[DFT-PBEsol] Ir2Cu in I4/mcm, #140: volume per atom = 13.5 Å³ per atom
[DFT-PBE] ordered Sn0.25Ge0.25Si0.5O2 in P3, #143, at 2 gigapascals: conduction-band effective mass = 0.54 m_0
[DFT-PBE] LaGdCuO4 in I4mm, #107, under biaxial strain of -0.75% in the (001) plane: unit-cell parameter a = 3.933 Å, unit-cell parameter c = 12.38 Å, ρ_calc = 7.349 g/cm³, average nearest-neighbor distance ⟨dNN⟩ = 2.163 Å, shortest Cu–X distance (X in the first shell) = 1.967 Å, d_max from Cu to its first coordination shell = 1.967 Å
[DFT-PBEsol] SnPb in Fm-3m, #225, in the SnSb lattice: average nearest-neighbor distance ⟨dNN⟩ = 3.046 Å, ⟨d⟩ from the Pb site to its 6 NNs = 3.046 Å
[DFT-PBEsol] hafnium orthosilicate in P63mc, #186 (remark: doubtful): theoretical energy band gap = 4.83 eV [expt.: HfSiO4 (amorphous): band gap 6.0 eV]
[DFT-PBE] Mg2AsCl in P3m1, #156, under biaxial strain of +2.4% in the (0001) plane: strain energy = 7.394 meV/atom, mean in-plane stress σ∥ (positive = tensile) = 2.202 GPa
[DFT-PBE] ordered Sc0.25In0.25Al0.5N in Pm, #6 (remark: doubtful): harmonic average of the effective mass of holes over crystal directions = 2.363 m_0
[DFT (LDA)] titanium(IV) sulfide in P-3m1, #164, under biaxial strain of -1.5% in the (0001) plane: volume per atom = 17.0 Å³ per atom [expt.: unstrained TiS2 (P-3m1): volume 18.96 Å³/atom (diffraction)]
[DFT-PBEsol] Al5GaP6 in P31m, #157: ρ_calc = 2.647 g/cm³, average nearest-neighbor distance ⟨dNN⟩ = 2.363 Å, unit-cell parameter a = 6.681 Å, unit-cell parameter c = 6.338 Å, ⟨d⟩ from the P site to its 4 NNs = 2.367 Å
[DFT-PBE] CsCdClI2 in Pmmm, #47: G_VRH = 8.43 GPa, Hill Young's modulus EH = 21.95 GPa, Poisson's ratio νH in the Hill approximation = 0.302, polycrystalline longitudinal elastic wave velocity vl = 2.563 km/s, speed of sound (shear waves, polycrystal) = 1.366 km/s
[HSEsol] Ba2Mn2OSe2F2 in I4/mmm, #139, AFM, alternating (101) planes: total magnetic moment per atom = 0.00 μB/atom
[DFT (LDA)] PbGeAs2 in R3m, #160: volume per atom = 29.1 Å³ per atom